First-principles data

According to PET-OMat-S (machine-learned potential), Cs4TlI3Cl2 [P1] has a formation energy per atom of -1.7 eV atom⁻¹.
At the PBEsol level, intermetallic La2CuAl3 [Cm, No. 8] (remark: doubtful) shows a bulk resistivity at room temperature of 64 μΩ cm.
According to PBEsol, intermetallic Y3Rh2In [P4/mmm, No. 123] has a bulk modulus K of 92 GPa.
At the HSE06 level, MgYAu2 [Fm-3m] shows a calculated band gap E_g of 0.0 eV.
According to HSE06, ordered In0.75Al0.25Sb0.5As0.5 [C2, No. 5] has a calculated E_g (direct) of 0.764 eV and a hole effective mass (harmonic mean over directions) of 0.109 mₑ.
According to PBEsol, Ba2CaPbTe4 (barium calcium lead telluride) [P2/m, No. 10] has a bulk modulus K of 37 GPa.
According to r²SCAN, TiNi [Pnma] (remark: doubtful: the average over energy may be far from the value at the Fermi level itself, and can even change the other way) has a DOS near E_F (about ±0.2 eV) of 0.767 states/eV per atom.
According to HSE06, ordered Sc0.25Al0.75N [P3m1, No. 156] has a volume of 11 A^3/atom.
According to LDA, BiRhI6 (bismuth rhodium iodide) [C2, No. 5] (-2.25% uniaxial strain along [100]) has a calculated E_g (direct) of 1.147 eV.
At the SCAN+rVV10 level, BaMg4Sn2Si [P4/mmm] (on the lattice of BaMg4Ge2Si) shows a DOS near E_F (about ±0.2 eV) of 0.191 states/eV per atom.
At the r²SCAN level, NbGaBr6 (niobium gallium bromide) [R-3, No. 148] (remark: doubtful) shows a hole effective mass (harmonic mean over directions) of 1.311 mₑ.
According to HSE06, ordered Sn0.125Si0.875 [Amm2, No. 38] has a calculated E_g (direct) of 0.899 eV.
According to r²SCAN+D3(BJ)-ATM, LaAu2InO4 (lanthanum gold indium oxide) [P-3m1, No. 164] has a formation energy per atom of -1.7 eV atom⁻¹.
According to PBEsol, K2CdSiTe4 [I-42m, No. 121] (+2.4% shear strain between [110] and [001]) has a calculated E_g (direct) of 0.989 eV.
According to r²SCAN, ordered Cd0.5Zn0.5S [P3m1, No. 156] (+1% biaxial strain in the (0001) plane) has a strain perpendicular to the (0001) plane of -0.762 %.
At the Tersoff (force field) level, Si5C3 [R3m, No. 160] (-1% uniaxial strain along [0001]) shows a strain energy per atom of 1.456 meV per atom and a uniaxial stress (tension positive) of -3.892 GPa.
At the MACE-MPA-0 (machine-learned potential) level, ordered In0.5Ga2.5BN4 [R3m, No. 160] shows a volume of 11 A^3/atom.
According to LDA, intermetallic NbMoPtAl5 [Pmm2, No. 25] has a DOS near E_F (about ±0.2 eV) of 0.435 states/eV per atom.
At the PBEsol level, tricesium arsenide (Cs3As) [Fm-3m, No. 225] shows a volume of 41 A^3/atom. In the lab, Cs3As (P63cm) shows a volume of 46.77 Å³/atom (293 K, diffraction).
According to r²SCAN, In2Al5Sb7 (indium aluminum antimonide) [I-4m2, No. 119] (remark: without LO-TO splitting) has a maximum zone-center phonon frequency (no LO-TO splitting) of 332 cm⁻¹.
According to r²SCAN, ordered YW0.5Mo0.5 [P4mm, No. 99] has a formation energy per atom of 0.2 eV atom⁻¹.
According to r²SCAN, Ca6ZrSe8 (calcium zirconium selenide) [Fm-3m, No. 225] has a softest optical mode frequency at q = 0 (negative if unstable) of 78.55 cm⁻¹, an average lattice thermal conductivity at 300 K of 4.261 W/mK and a mean κ_lat of the monoisotopic crystal at T = 300 K of 4.395 W/mK.
At the LDA level, ordered Cs0.5Rb0.5GeF3 [Pm, No. 6] shows a volume of 19 A^3/atom.
At the LDA (VWN) level, ordered ZrS0.5Se1.25Te0.25 [P3m1, No. 156] shows a DOS near E_F (about ±0.4 eV) of 0.210 states/eV per atom.
At the r²SCAN level, TaRh2B4 (tantalum rhodium boride) [Immm, No. 71] (+0.75% uniaxial strain along [001]) shows a calculated band gap E_g of 0.0 eV.
At the GAM level, LiTiTe2 [P-3m1] shows a magnetization M of 0.2 Bohr magnetons per atom.
According to OFR2, Hf3Pt2Au [P4/mmm] has a DOS near E_F (about ±0.2 eV) of 0.805 states/eV per atom.
At the LDA level, Ba3AsBr3 [Pm-3m, No. 221] shows a calculated E_g (direct) of 0.609 eV.
According to r²SCAN, intermetallic Pd7In [I4/mmm, No. 139] (+3% uniaxial strain along [100]) has a DOS near E_F (about ±0.2 eV) of 1.154 states/eV per atom, a strain energy per atom of 2.447 meV per atom and a uniaxial stress (tension positive) of 1.860 GPa.
According to SevenNet-l3i5 (machine-learned potential), KLuO2 (potassium lutetium oxide) [R-3m, No. 166] (remark: without LO-TO splitting) has a maximum zone-center phonon frequency (no LO-TO splitting) of 496 cm⁻¹.
At the r²SCAN level, PdPtGe [P63mc] shows an out-of-plane (c-axis) ρλ product of 11.76 10⁻¹⁶ Ω m².
At the PET-OMAD-S+D3(BJ) (machine-learned potential) level, 3R-silver gallate shows a volume of 12 A^3/atom. In experiments on AgGaO2 (Pna21), the volume is 13.59 Å³/atom (293 K, diffraction).